| compound | space group | system | theory | computed lowest direct bandgap [eV] | measured |
|---|---|---|---|---|---|
| monoclinic B$_5$As$_3$Sb$_2$ (1 0 0) surface | C2, No. 5 | 7.8 Å thick | HISS | 0.890 | - |
| Ag2S3 | Fdd2 | (100) surface, 9.0 Å film | HISS | 2.038 | - |
| RbBrF6 | R-3m | (11-20) surface, 11.7 Å film | HSE06 | 5.258 | - |
| rhombohedral Ga$_5$NP$_3$As (11$\bar{2}$0) surface | R3m, No. 160 | 3.8 Å thick | HISS | 3.243 | - |
| trigonal Hg$_3$S$_2$Se (11$\bar{2}$0) surface | P3m1, No. 156 | 6.3 Å thick | HSE06 | 1.582 | - |
| K2NiF4-type Ca$_2$SiO$_4$ (1 0 0) surface | I4/mmm, No. 139 | 7.1 Å thick | HSEsol | 4.634 | - |
| tetragonal Fr$_4$TlBr$_5$ (1 1 0) surface | I4, No. 79 | 16.0 Å thick | LAK | 4.157 | - |
| tetragonal Sr$_2$GaNbO$_6$ (1 0 0) surface | I4/m, No. 87 | 8.3 Å thick | r2SCAN | 3.256 | bulk Sr2GaNbO6 (I4/m): band gap = 3.8 eV (powder, diffuse reflectance) |
| tetragonal Zn$_3$SSe$_2$ | I$\bar{4}$m2, No. 119 | - | HSE06 | 2.555 | - |
| trigonal BeZn$_2$Se$_2$Te (11$\bar{2}$0) surface | P3m1, No. 156 | 9.9 Å thick | HSE12s | 2.950 | - |
| monoclinic ordered Rb0.2K0.8F | C2/m | - | HSE06 | 7.972 | - |
| tetragonal Cd$_2$Hg$_2$ZnSe$_5$ (1 0 0) surface | I$\bar{4}$m2, No. 119 | 6.4 Å thick | HISS | 1.912 | - |
| triclinic HgTl$_4$S$_2$ (1 0 0) surface | P$\bar{1}$, No. 2 | 3.9 Å thick | HISS+SOC | 2.040 | - |
| rhombohedral CsRb$_3$Au$_4$ | R$\bar{3}$m, No. 166 | - | r2SCAN | 1.892 | - |
| orthorhombic In$_3$P$_2$Sb (1 1 0) surface | Cmc2$_1$, No. 36 | 4.2 Å thick | HISS+SOC | 2.757 | - |
| CsNa2CuS2 | I4/mmm | - | HSE06 | 3.732 | - |
| Bi2InO4F | C2/m | (010) surface, 8.5 Å film | HSE06 | 2.914 | - |
| rhombohedral CdAt$_2$ | R$\bar{3}$m, No. 166 | - | PBEsol | 1.422 | - |
| tetragonal Cs$_3$TaO$_4$ (1 0 0) surface | I$\bar{4}$2m, No. 121 | 6.1 Å thick | HSE12s | 4.106 | - |
| orthorhombic SrAg$_2$GeS$_4$ (0 0 1) surface | I222, No. 23 | 3.8 Å thick | HISS+SOC | 3.377 | - |
| TlNO2 | P3121 | - | HSE06 | 3.290 | - |
| monoclinic Ba$_2$GeO$_2$Te$_2$ (1 1 0) surface | P2$_1$/m, No. 11 | 9.3 Å thick | HSE12s | 1.667 | - |
| orthorhombic Rb$_2$SbF$_5$ (0 0 1) surface | Cmcm, No. 63 | 10.2 Å thick | HISS+SOC | 6.188 | - |
| AuGaTe2 | Ibam | sheet, 1 layer | r2SCAN+D3(BJ) | 1.378 | - |
| tetragonal GeSi$_2$ (1 0 1) surface | I4$_1$/amd, No. 141 | slab thickness 15.2 Å, H-passivated | HSE06 | 1.468 | - |
| orthorhombic Sc$_2$Se$_3$ | Fddd, No. 70 | - | HISS | 1.887 | band gap = 2.13 eV |
| HgZnSeTe | P3m1 | (11-20) surface, 6.4 Å film | HSE06 | 2.117 | - |
| orthorhombic NaC (0 1 0) surface | Immm, No. 71 | 13.5 Å thick | HSE06 | 4.396 | - |
| Hg3ZnSe4 | I-42m | (100) surface, 15.0 Å film | HSE06 | 1.131 | - |
| tetragonal Sc$_2$InAlN$_4$ (1 1 0) surface | P4mm, No. 99 | 4.5 Å thick | HSE06 | 2.541 | - |
| tetragonal CaSiN$_2$ (1 1 0) surface | I$\bar{4}$2d, No. 122 | 7.4 Å thick | LDA | 2.832 | bulk CaSiN2 (orthorhombic, Pbca): optical gap = 4.16 eV (approximate value, diffuse reflection spectrum) |
| monoclinic BiSb$_3$S$_2$Te$_4$ | Pm, No. 6 | - | HSEsol | 0.600 | - |